Crystal  Symmetry  System  experiment  Theory  Result
Se8S  C2  -  -  r²SCAN+rVV10  calculated least direct gap 1.33 eV
scandium telluride (ScTe)  P6_3/mmc  -  volume 24.71 Å³/atom (293 K, diffraction)  r²SCAN+rVV10  volume 25.1 Å³/atom
LiO  C2/m  -  LiO (P63/mmc): optical gap 3.0 eV (powder, 295 K, UV/Vis diffuse reflectance)  HSE06  calculated least direct gap 1.12 eV
radium indium sulfide (RaIn4S7)  Pc  -  -  r²SCAN  bulk modulus 25 GPa
B-Nb2O5  C2/c  temperature: 300  Nb2O5 (amorphous): thermal conductivity 1.1 W/(m K) (film, 298 K, after heating to 500 C, picosecond thermoreflectance)  Boltzmann equation in PET-MAD, on a structure that the potential relaxed and DFT didn't  share of the lattice thermal conductivity that is tunnelling between modes at 300 K by the Boltzmann equation in a learned potential 10.00 %; share of the heat-carrying phonons' scattering that is by four-phonon collisions at 300 K by the Boltzmann equation in a learned potential 6.0 %; free path beyond which half of the heat is carried at 300 K by the Boltzmann equation in a learned potential 18.1 nm; lattice thermal conductivity along a at 300 K by the Boltzmann equation in a learned potential 5.17 W/(m K); lattice thermal conductivity along b at 300 K by the Boltzmann equation in a learned potential 4.72 W/(m K); lattice thermal conductivity along c at 300 K by the Boltzmann equation in a learned potential 6.15 W/(m K)
tungsten oxide (WO2)  P6_3/mmc  temperature: 300  -  r²SCAN+D4  lattice thermal conductivity along c at 300 K by the Boltzmann equation in r2SCAN 2.68 W/(m K); rise in the lattice thermal conductivity in r2SCAN with dispersion forces at 300 K with one isotope of each element 6.6 %
cadmium gallium tin phosphide (CdGa2SnP4)  I-42m  -  -  HSE06+D3  volume 22.0 Å³/atom
ordered Ga0.25Al0.75Sb  I-42m  temperature: 300  -  Boltzmann equation in PET-MAD, on a structure that the potential relaxed and DFT didn't  share of the lattice thermal conductivity that is tunnelling between modes at 300 K by the Boltzmann equation in a learned potential 0.24 %; share of the heat-carrying phonons' scattering that is by four-phonon collisions at 300 K by the Boltzmann equation in a learned potential 20.2 %; free path beyond which half of the heat is carried at 300 K by the Boltzmann equation in a learned potential 854.0 nm; lattice thermal conductivity along a at 300 K by the Boltzmann equation in a learned potential 33.35 W/(m K); lattice thermal conductivity along b at 300 K by the Boltzmann equation in a learned potential 33.35 W/(m K); lattice thermal conductivity along c at 300 K by the Boltzmann equation in a learned potential 32.89 W/(m K)